First-principles data

At the DFT-PBE level, MnIrB2P2 (P1) shows a computed band gap of 0.00 eV. As measured, MgH2O2 (P-3m1) has a C13 of 12 GPa (brucite, trigonal, single crystal, 300 K, Brillouin scattering), a C33 of 46.3 GPa (brucite, trigonal, single crystal, 300 K, Brillouin scattering) and a C44 of 21.7 GPa (brucite, trigonal, single crystal, 300 K, Brillouin scattering). At the r2SCAN+rVV10 level, brucite MgH2O2 (P-3m1) shows an elastic constant C13 of 17.99 GPa, an elastic constant C33 of 86.46 GPa, an elastic constant C44 of 34.12 GPa and a Poisson's ratio (Hill average) of 0.200. According to HSE03, Li2MnF6 (P-3m1) has a net moment of 0.33 μB per atom. According to PBE+D3, perovskite magnesium metagermanate (uniaxial strain ε = -1.5% along [001]) has a hole mass (harmonic mean over directions) of 1.203 m_e, an energy relative to the unstrained cell of 1.790 meV/atom and a uniaxial stress, positive in tension of -4.048 GPa.